As1 Ca1 H1 (R3m) by MACE-MPA-0 (machine-learned potential) => volume 19.7 Å3/atom
tungsten by hybrid DFT (HSE06) => volume 15.8 Å3/atom [observed: volume = 15.85 Å³/atom (298 K, diffraction)]
Ca1 P2 Pd4 Si2 Y1 (Pmn21), superlattice, 2/2 stacking by SevenNet-l3i5 (machine-learned potential) => volume 17.1 Å3/atom
nickel carbide (P6322) by SevenNet-l3i5 (machine-learned potential) => volume 9.9 Å3/atom
A15 niobium-tin (Pm-3n) by PET-OMat-S (machine-learned potential) => volume 18.9 Å3/atom [observed: volume = 18.42 Å³/atom (diffraction)]
F2 Rb1 Tl1 (Pmmn), superlattice, 2/2 stacking by rev-vdW-DF2 => volume 23.3 Å3/atom
Al3 Cu1 Sc2 (P3m1) by OFR2 => volume 17.5 Å3/atom
Cu5Pt5InPb (Pmm2), 2 + 2 superlattice by DFT (PBEsol) => volume 14.7 Å3/atom